Calculated properties

revPBE+D3 predicts that pyrite CoS₂ has an elastic modulus C33 of 264 GPa, an elastic modulus C44 of 85.2 GPa and an elastic modulus C66 of 85.2 GPa.
HSE06+D3 predicts that B1 PbTe has an elastic modulus C33 of 142 GPa, an elastic modulus C44 of 15.9 GPa and an elastic modulus C66 of 15.9 GPa. Measurements on it find a C44 of 13.1 GPa (single crystal).
revPBE gives rutile FeF2 in P42/mnm an elastic modulus C33 of 130 GPa, an elastic modulus C44 of 30.1 GPa and an elastic modulus C66 of 62.3 GPa. Experimentally, it has a C33 of 173.2 GPa (298 K).
MS2 gives Fe2SiO4 in Pnma an elastic modulus C33 of 344 GPa, an elastic modulus C44 of 114 GPa and an elastic modulus C66 of 91.3 GPa.
r2SCAN+D4 predicts that natalyite (VNaSi₂O₆) has an elastic modulus C33 of 290 GPa, an elastic modulus C44 of 69.0 GPa and an elastic modulus C66 of 101 GPa.
r2SCAN+rVV10 gives andradite garnet Fe₂Ca₃Si₃O₁₂ an elastic modulus C33 of 290 GPa, an elastic modulus C44 of 82.7 GPa and an elastic modulus C66 of 82.7 GPa. In the lab, it shows a C44 of 85 GPa (andradite, garnet, single crystal, 298 K, 96 mol% andradite).
MS2 gives α-Hf an elastic modulus C33 of 211 GPa, an elastic modulus C44 of 57.2 GPa and an elastic modulus C66 of 61.5 GPa. Experimentally, it has a C33 of 200.8 GPa (hcp, single crystal, 173 K, contains 4.1 mass% Zr), a C44 of 55.7 GPa and a C66 of 57.2 GPa (hcp, single crystal, 73 K, contains 4.1 mass% Zr).
revPBE gives skutterudite IrAs₃ an elastic modulus C33 of 244 GPa, an elastic modulus C44 of 78.6 GPa and an elastic modulus C66 of 78.6 GPa.